First-principles data

PbZrO4(001) surface in I4_1/a, No. 88 / r²SCAN / E_vac − E_CBM (semilocal DFT) 5.35 eV / VBM depth below vacuum (semi-local functional) 7.40 eV
GeAs2Te4 in R-3m, (0001) surface / r2SCAN+rVV10 / E_vac − E_CBM (semilocal DFT) 4.25 eV / VBM depth below vacuum (semi-local functional) 4.39 eV
ordered Hg0.75Zn0.25Te(001) surface in I-42m, No. 121 / r2SCAN+rVV10 / E_vac − E_CBM (semilocal DFT) 4.75 eV / VBM depth below vacuum (semi-local functional) 4.90 eV
CsTe4(001) surface in P2_1/c, No. 14 / r2SCAN+rVV10 (remark: about 0.4 eV less on a face of like energy) / E_vac − E_CBM (semilocal DFT) 3.17 eV / VBM depth below vacuum (semi-local functional) 3.79 eV
samarium scandate(100) surface in Pnma, No. 62 / r2SCAN+rVV10 (remark: 4f levels left out) / E_vac − E_CBM (semilocal DFT) 1.49 eV / VBM depth below vacuum (semi-local functional) 6.49 eV
Ag2GaAlO4(10-10) surface in P-3m1, No. 164 / r2SCAN+rVV10 / E_vac − E_CBM (semilocal DFT) 4.37 eV / VBM depth below vacuum (semi-local functional) 5.87 eV
CrVO4-type thallium(III) phosphate(112) surface / r2SCAN+rVV10 / E_vac − E_CBM (semilocal DFT) 6.47 eV / VBM depth below vacuum (semi-local functional) 7.92 eV
wolframite indium tantalate(010) surface / r2SCAN+rVV10 / E_vac − E_CBM (semilocal DFT) 3.04 eV / VBM depth below vacuum (semi-local functional) 7.31 eV
Cu2HgSiTeS3(110) surface in Cm, No. 8 / r2SCAN+rVV10 (remark: from the mean of two faces 0.5 eV apart; a learned potential puts a cut that couldn't be used 0.06 J/m² lower) / E_vac − E_CBM (semilocal DFT) 4.30 eV / VBM depth below vacuum (semi-local functional) 4.84 eV
InAl2As3(010) surface in Cc, No. 9 / r2SCAN+rVV10 / E_vac − E_CBM (semilocal DFT) 3.71 eV / VBM depth below vacuum (semi-local functional) 5.47 eV
CaHf(BO3)2(01-12) surface in R-3, No. 148 / r2SCAN+rVV10 / E_vac − E_CBM (semilocal DFT) 2.14 eV / VBM depth below vacuum (semi-local functional) 7.86 eV
Cs3ScV2O8(01-11) surface in P-3m1, No. 164 / r2SCAN+rVV10 (remark: a learned potential puts a cut that couldn't be used 0.10 J/m² lower) / E_vac − E_CBM (semilocal DFT) 1.73 eV / VBM depth below vacuum (semi-local functional) 5.27 eV
BeCdGe2P4(100) surface in I-4, No. 82 / r²SCAN / E_vac − E_CBM (semilocal DFT) 4.05 eV / VBM depth below vacuum (semi-local functional) 5.30 eV
red lead (Pb3O4), (110) surface plane / r2SCAN+rVV10 / E_vac − E_CBM (semilocal DFT) 3.52 eV / VBM depth below vacuum (semi-local functional) 5.02 eV
xenotime yttrium phosphate(100) surface in I4_1/amd, No. 141 / r²SCAN / E_vac − E_CBM (semilocal DFT) 1.36 eV / VBM depth below vacuum (semi-local functional) 7.96 eV
zinc-blende aluminum phosphide(110) surface / r2SCAN+rVV10 / E_vac − E_CBM (semilocal DFT) 4.08 eV / VBM depth below vacuum (semi-local functional) 5.95 eV
Ta3Sb5O15(100) surface in Pnc2, No. 30 / r2SCAN+rVV10 (remark: a learned potential puts a cut that couldn't be used 0.09 J/m² lower; the crystal distorts in a learned potential) / E_vac − E_CBM (semilocal DFT) 2.58 eV / VBM depth below vacuum (semi-local functional) 4.85 eV
ordered As2Se0.75S2.25(01-1) surface in P-1, No. 2 / r2SCAN+rVV10 / E_vac − E_CBM (semilocal DFT) 4.88 eV / VBM depth below vacuum (semi-local functional) 5.94 eV
ScSCl(001) surface in Pmmn, No. 59 / r2SCAN+rVV10 / E_vac − E_CBM (semilocal DFT) 4.78 eV / VBM depth below vacuum (semi-local functional) 7.09 eV
Nd3TaO4Cl6 in P63/m, (10-10) surface / r2SCAN+rVV10 (remark: 4f levels left out) / E_vac − E_CBM (semilocal DFT) 4.56 eV / VBM depth below vacuum (semi-local functional) 8.73 eV
β-gallium(II) sulfide(0001) surface in P6_3/mmc, No. 194 / r2SCAN+rVV10 / E_vac − E_CBM (semilocal DFT) 3.95 eV / VBM depth below vacuum (semi-local functional) 5.67 eV [lab value: GaS (P63/mmc): ionisation energy = 6.5 eV (ultraviolet photoemission in ultrahigh vacuum)]
hafnium carbodiimide(010) surface in Pbcn, No. 60 / r2SCAN+rVV10 / E_vac − E_CBM (semilocal DFT) 3.66 eV / VBM depth below vacuum (semi-local functional) 6.99 eV
CsLaTe2(10-14) surface in R-3m, No. 166 / r2SCAN+rVV10 / E_vac − E_CBM (semilocal DFT) 2.73 eV / VBM depth below vacuum (semi-local functional) 4.62 eV
HoCl2F in C2/c, (100) surface / r2SCAN+rVV10 (remark: 4f levels left out) / E_vac − E_CBM (semilocal DFT) 2.87 eV / VBM depth below vacuum (semi-local functional) 8.27 eV